Calculated properties

monoclinic Ho5SiS5 (space group C2/m, No. 12) / DFT (r2SCAN) / mean atomic volume: 23.3 Å³/atom
tetragonal Ga4S (space group I4/m, No. 87) / r2SCAN+rVV10 / mean atomic volume: 17.8 Å³/atom
Rh3In (space group P63/mmc) / DFT (r2SCAN) / mean atomic volume: 15.1 Å³/atom
antifluorite Sr2Si / DFT (r2SCAN) / mean atomic volume: 37.0 Å³/atom [observed: Sr2Si (Pnma): volume = 33.35 Å³/atom (diffraction)]
YPt2In (space group P63/mmc) / DFT (r2SCAN) / mean atomic volume: 20.2 Å³/atom
YCu4Al2 (space group I4/mmm) / DFT (r2SCAN) / mean atomic volume: 14.7 Å³/atom
Hf3SnO8 (space group P-1) / hybrid DFT (HSE06) / mean atomic volume: 11.6 Å³/atom
rhombohedral Nb2Ga4C5 (space group R-3m, No. 166) / DFT (r2SCAN) / mean atomic volume: 11.8 Å³/atom
orthorhombic Tm5Sb2 (space group Cmcm, No. 63) / r2SCAN+rVV10 / mean atomic volume: 26.9 Å³/atom
monoclinic Ca2LuRuO6 (space group P21/c, No. 14) / DFT (r2SCAN) / mean atomic volume: 12.4 Å³/atom
trigonal GeSiTe3 (space group P-31m, No. 162) / r2SCAN+D4 / mean atomic volume: 29.3 Å³/atom
IrAsS (space group Pca21) / DFT (r2SCAN) / mean atomic volume: 16.4 Å³/atom
MgAl2GeN4 (space group I-42m) / r2SCAN+rVV10 / mean atomic volume: 11.0 Å³/atom
spinel MnV2O4 / DFT (r2SCAN) / mean atomic volume: 10.8 Å³/atom [observed: volume = 11.04 Å³/atom (diffraction)]
orthorhombic InAsSe (space group Pnma, No. 62) / hybrid DFT (HSE06) / mean atomic volume: 29.8 Å³/atom
cubic Nb3Zn3N (space group Fd-3m, No. 227) / DFT (r2SCAN) / mean atomic volume: 14.0 Å³/atom